crystal & symmetry & case & method & remark & result & observed \\
\hline
Cs6OSe2 & P-3m1 & - & r²SCAN & - & formation energy -1.23 eV/atom & - \\
indium tantalate & Cmcm & -0.8% (001) biaxial strain & r²SCAN & - & volume 14.6 Å³/atom & unstrained InTaO4 (P2/c): volume 11.98 Å³/atom (diffraction) \\
Mg2Cd2TeSe3 & Fmm2 & - & r²SCAN & - & volume 29.1 Å³/atom & - \\
MgCdSe2 & Amm2 & +1% (100) biaxial strain & GGA-PBEsol & - & median energy of the optical transitions 5.263 eV; energy relative to the unstrained cell 0.436 meV/atom; mean in-plane stress, positive in tension 0.347 GPa & - \\
TiNi2Pd2Cu3 & P4mm & - & r²SCAN & doubtful: it includes the strain energy of another functional's geometry & formation energy -0.26 eV/atom & - \\
GeAsSe & Pnna & +2.25% biaxial strain parallel to (001), zero out-of-plane strain & CAM-B3LYP & - & calculated band gap 4.79 eV & - \\
Fe7Ni2 & P-3m1 & - & LDA & - & formation energy 0.08 eV/atom & - \\
YPdSn2 & P4/nmm & - & r²SCAN & - & volume 23.1 Å³/atom & - \\
KTi2F7 & Cmmm & - & MGGAC & - & calculated band gap 0.00 eV & - \\
Hf2MnAu9 & P4/mmm & using the Nb2MnAu9 cell parameters & GGA-PBEsol & - & spin polarisation near the Fermi level -17.84 %; largest spin moment on one atom 4.197 μB & - \\
Ag3TeSe3Br & R3m & - & PET-OMat-S (machine-learned potential) & - & lowest optical phonon at the zone centre (negative if imaginary) 26.62 cm⁻¹ & - \\
Sr2ZrTiO6 & C2/m & - & GGA-PBEsol & without LO-TO splitting & highest zone-center phonon 805 cm-1 & - \\